Calculated properties

| compound | space group | case | method | remark | result | measured |
|---|---|---|---|---|---|---|
| La3YLu2O9 | P3m1 | -2% biaxial strain in the (10-10) plane | DFT (PBEsol) | - | volume 14 Å³ per atom | - |
| HfPdGa | P-62m | - | OFR2 | - | volume 17 Å³ per atom | HfPdGa (P-62c): volume = 16.99 Å³/atom (293 K, diffraction) |
| Ru2PtNiN | P4/mmm | at 10 GPa | SevenNet-0 (machine-learned potential) | - | volume 12 Å³ per atom | - |
| palladium diselenide | P6<sub>3</sub>/mmc | - | optPBE-vdW | - | volume 22 Å³ per atom | PdSe2 (Pbca): volume = 21.20 Å³/atom (diffraction) |
| Ti<sub>4</sub>CrMoFe<sub>2</sub> | P4/mmm | - | r2SCAN meta-GGA | - | Poisson's ratio (Hill average) 0.328; longitudinal speed of sound in a polycrystal 6.467 km/s; transverse speed of sound in a polycrystal 3.269 km/s; elastic Debye temperature 455.6 K | - |
| Ba<sub>3</sub>Sc<sub>2</sub>Cu<sub>2</sub>O<sub>5</sub>S<sub>2</sub> | I4/mmm | - | DFT (PBEsol) | - | calculated smallest direct gap 1.635 eV | band gap = 3.27 eV (powder, diffuse reflectance) |
| CrPtPdNi | P2/m | - | DFT (PBEsol) | - | net magnetic moment 0.0 μB per atom | - |
| Ta<sub>7</sub>Ge | Pm-3 | - | HSE06 hybrid DFT | - | density of states within about 0.2 eV of the Fermi level 0.574 states/eV per atom; shear modulus (Hill average) 103.8 GPa; Young's modulus (Hill average) 265.6 GPa; elastic constant C11 356.9 GPa; elastic constant C12 122.7 GPa; elastic constant C44 95.75 GPa | - |
| K<sub>2</sub>BaSnI<sub>6</sub> | R3 | 4 GPa | HSE06 hybrid DFT | - | change in volume -21.23 % | - |
| K<sub>2</sub>InBiCl<sub>6</sub> | R3 | - | r2SCAN meta-GGA | - | hole mass (harmonic mean over directions) 0.487 m_e | - |
| CoNiGeSi | Pm | -1% biaxial strain parallel to (001) | MACE-MPA-0 (machine-learned potential) | - | energy relative to the unstrained cell 1.956 meV/atom; mean in-plane stress, positive in tension -2.504 GPa | - |
| Ca<sub>3</sub>Ni<sub>7</sub>SiGe | R-3m | ordered R-3m structure with 100% unlike-atom pairs | DFT (PBEsol) | - | formation energy -0.4 eV per atom | - |
| CuIn<sub>6</sub>Sb<sub>2</sub> | P-62m | - | SG4 | doubtful | density of states within about 0.2 eV of the Fermi level 0.430 states/eV per atom | - |
| HfMgTi<sub>2</sub>Sb<sub>2</sub> | I4mm | - | SevenNet-0 (machine-learned potential) | - | volume 21 Å³ per atom | - |
| Pb2HgSeTe2 | I4/mmm | - | PET-OMat-S (machine-learned potential) | - | lowest optical phonon at the zone centre (negative if imaginary) -55.50 cm⁻¹ | - |
| Cr2Pd3Pt3 | Fmmm | - | r2SCAN meta-GGA | not the ground state | calculated band gap 0.0 eV | - |
| carbon disulfide | P4<sub>2</sub>/mnm | - | GLLB-SC | doubtful | hole mass (harmonic mean over directions) 1.068 m_e | - |
| PdPt<sub>3</sub>In<sub>4</sub> | Im-3m | -0.75% [110] uniaxial strain | r2SCAN meta-GGA | - | volume 18 Å³ per atom | - |
| C<sub>6</sub>H<sub>4</sub>ClNO<sub>2</sub> | P1 | - | rVV10 | - | lowest optical phonon at the zone centre (negative if imaginary) 67.97 cm⁻¹ | - |
| Nb<sub>2</sub>WReSe<sub>8</sub> | Pmm2 | - | HSE06 hybrid DFT | - | density of states within about 0.4 eV of the Fermi level 0.242 states/eV per atom; spin polarisation near the Fermi level -44.36 %; largest spin moment on one atom 0.559 μB | - |
| Sr<sub>2</sub>Pt | R-3m | - | SevenNet-l3i5 (machine-learned potential) | - | bulk modulus 15 GPa | - |
| Ni<sub>3</sub>Au<sub>2</sub>Zn<sub>3</sub> | P-4m2 | -1.5% [001] uniaxial strain | CHGNet 0.3.0 (machine-learned potential) | - | energy relative to the unstrained cell 0.411 meV/atom; uniaxial stress, positive in tension -0.635 GPa | - |
| KFeO<sub>6</sub>I | P312 | 5 GPa | M08-SO | - | largest spin moment on one atom 2.280 μB; median energy of the optical transitions 12.83 eV | - |
| NaAlSe2 | I-42d | +1.6% uniaxial strain along [110], other dimensions held | HSE06 hybrid DFT | - | mean distance to the nearest neighbour 2.530 Å; shortest distance from Na to its first shell of neighbours 2.929 Å; longest distance from Na to its first shell of neighbours 2.933 Å | - |